Simulation summary

optB88-vdW run on tetragonal Nb3Ti4Mo in P4/mmm finished: volume per atom = 17.0 A^3/atom
PBEsol run on SnHfO3 in R3m finished: volume per atom = 14.2 A^3/atom
r²SCAN run on cubic Y3ScS4 in Pm-3m finished: volume per atom = 20.4 A^3/atom
LDA run on tetragonal SrAuGe3 in I4mm finished: volume per atom = 20.7 A^3/atom
PBEsol run on orthorhombic CuAlSTe in I212121 finished: volume per atom = 22.2 A^3/atom
MACE-MPA-0 (machine-learned potential) run on orthorhombic Ru5Ga in Cmmm finished: volume per atom = 14.2 A^3/atom
r²SCAN run on cubic Cu3ZnO4 in P-43m finished: volume per atom = 11.3 A^3/atom
PBEsol run on orthorhombic Au6Sn2Bi3Sb in Amm2 finished: volume per atom = 23.8 A^3/atom
r²SCAN run on rhombohedral ordered MgS0.5Se0.5 in R-3m finished: volume per atom = 18.9 A^3/atom
r²SCAN run on orthorhombic-II zirconia finished: volume per atom = 10.1 A^3/atom; vs experiment: ZrO2 (P21/c): volume = 11.74 Å³/atom (diffraction)
LAK run on tetragonal Mg2PdH4 in I4/mmm finished: volume per atom = 9.4 A^3/atom
r²SCAN run on monoclinic In2ZrF6 in C2/m, ε_[100] = +1%, uniaxial (remark: doubtful: the cell may not be fully relaxed) finished: volume per atom = 19.5 A^3/atom
r²SCAN-L run on tetragonal Ta2NbRh in P4/mmm finished: volume per atom = 16.9 A^3/atom
PBEsol run on tetragonal NaMgAs in P4/nmm finished: volume per atom = 22.8 A^3/atom; vs experiment: volume = 23.26 Å³/atom (diffraction)
r²SCAN run on tetragonal LuMo5 in P4/mmm, ε_[100] = -0.5%, uniaxial finished: volume per atom = 16.9 A^3/atom
HISS+SOC run on tetragonal Ba2SbZnN in P4/mmm finished: volume per atom = 28.1 A^3/atom